With HSE06, we obtain for monoclinic GaAl₃Mg₂Te₈ (space group C2) a computed electronic band gap of 2.45 eV. Calculations on orthorhombic CS₂ (carbon disulfide) (space group Pbcn) (at a pressure of 6 GPa) with rVV10 yield a computed electronic band gap of 1.57 eV. With LDA, we obtain for monoclinic TaHfTeSSe₂ (space group C2/m) (biaxially strained by +0.8% in the (010) plane) a computed electronic band gap of 0.00 eV. Calculations on PbSnMgTe3 (space group Imm2) (+2% biaxial strain in the (100) plane) with SCAN0 yield a computed electronic band gap of 1.03 eV. Calculations on tetragonal Au₂TaNb₂ (space group I4/mmm) (cell parameters taken from Nb₂VAu₂) with HSE06 yield a computed electronic band gap of 0.00 eV. Calculations on orthorhombic Bi₂Zr₃Sb (space group Cmcm) (under uniaxial strain of -1.5% in the [010] direction) with r2SCAN yield a computed electronic band gap of 0.00 eV. With r2SCAN, we obtain for trigonal Zn₅CdSe₄Te₂ (space group P31m) (biaxially strained by +0.8% in the (0001) plane) a computed electronic band gap of 1.43 eV. Calculations on fluorite-type Sn₂Pt ([110]–[001] shear strain: +4.5%) with HSE06 yield a computed electronic band gap of 0.00 eV. With rSCAN, we obtain for orthorhombic GeSi₅ (space group C222) ((001) in-plane biaxial strain of +3%, no out-of-plane cell relaxation) a computed electronic band gap of 0.54 eV. With r2SCAN+rVV10, we obtain for orthorhombic C₂H₆Cl₅TaTe (space group Cmc2₁) (at a pressure of 1 GPa) a computed electronic band gap of 1.97 eV. Calculations on CaIn2Sb (space group P4/mmm) (at 1.5 GPa) with LDA yield a computed electronic band gap of 0.00 eV. Experimentally, unstrained CrSi2 (P6222) has a band gap of 0.35 eV. Calculations on orthorhombic CrSi₂ (chromium disilicide) (space group Fddd) ([010]–[100] shear strain: +3.38%) with PBE0-1/3 (remark: doubtful) yield a computed electronic band gap of 1.70 eV. Calculations on tetragonal Cd₂MgS₂Se (space group I4mm) with HSE06 yield a computed electronic band gap of 1.02 eV. With PBEsol, we obtain for Rb2CdGeSe4 (space group I-4) (on the lattice of K2CdGeSe4) a computed electronic band gap of 1.55 eV. Calculations on tetragonal RuCoLaBaO₆ (space group I4̄) with PBEsol yield a computed electronic band gap of 0.00 eV. With vdW-DF-C09, we obtain for trigonal Ni₃MgLi₂H₉ (space group P3̄m1) (biaxially strained by +3% in the (0001) plane) a computed electronic band gap of 0.00 eV. Calculations on tetragonal Cu₂Rh₅Mn (space group I4/mmm) ((100) in-plane biaxial strain of +1.6%, no out-of-plane cell relaxation) with HSEsol yield a computed electronic band gap of 0.00 eV. Calculations on hexagonal BiLiBa (space group P6₃/mmc) with PBEsol yield a computed electronic band gap of 0.40 eV. Experimentally, unstrained WO3 (phase not stated) has a band gap of 2.7 eV (indirect, approximate). With r2SCAN, we obtain for tetragonal WO₃ (tungsten(VI) oxide) (space group P4̄2₁m) (biaxially strained by +1% in the (110) plane) a computed electronic band gap of 1.45 eV. Calculations on monoclinic Hg₂Cs₂Br₂I₃Cl (space group Pm) (under uniaxial strain of -1.6% in the [001] direction) with RS-DDH yield a computed electronic band gap of 4.02 eV. Calculations on orthorhombic TiAgCu₃Te₄ (space group I222) (biaxially strained by -0.8% in the (001) plane) with PBEsol yield a computed electronic band gap of 0.87 eV. Calculations on Pt4B (space group R-3m) with SCAN yield a computed electronic band gap of 0.00 eV. With r2SCAN, we obtain for monoclinic Al₂Ga₂In₂SbN₅ (space group C2) a computed electronic band gap of 0.00 eV. With HSE06, we obtain for Pd6Si (space group P4/mmm) (at 6 GPa) a computed electronic band gap of 0.00 eV. With HSE06, we obtain for CsRbPtH4 (space group I-4m2) (-1% uniaxial strain along [100]) a computed electronic band gap of 3.53 eV. Calculations on monoclinic RuCo₄Ir₃ (space group Cm) with HSEsol yield a computed electronic band gap of 0.00 eV. Calculations on cubic RuLiCs₂C₆N₆ (space group Fm3̄m) with r2SCAN yield a computed electronic band gap of 0.00 eV. Calculations on hexagonal CuAu₂Co₂Sb (space group P6̄m2) with PBEsol+DMFT yield a computed electronic band gap of 0.00 eV. Calculations on tetragonal AlGaCo₂Ir₂Hf₂ (space group P4̄m2) ((001) in-plane biaxial strain of -2.4%, no out-of-plane cell relaxation) with PBEsol+DMFT yield a computed electronic band gap of 0.00 eV. Calculations on trigonal AlGa₃TeSe₃ (space group P3m1) (at a pressure of 2 GPa) with LDA yield a computed electronic band gap of 0.48 eV. Calculations on C14H4S12 (space group P-1) (+2.4% biaxial strain in the (010) plane, other dimensions held) with HSE06+D3(BJ) yield a computed electronic band gap of 2.05 eV. Calculations on orthorhombic CoMoWTi (space group Imm2) (under uniaxial strain of +0.5% in the [010] direction) with HSE06 yield a computed electronic band gap of 0.00 eV.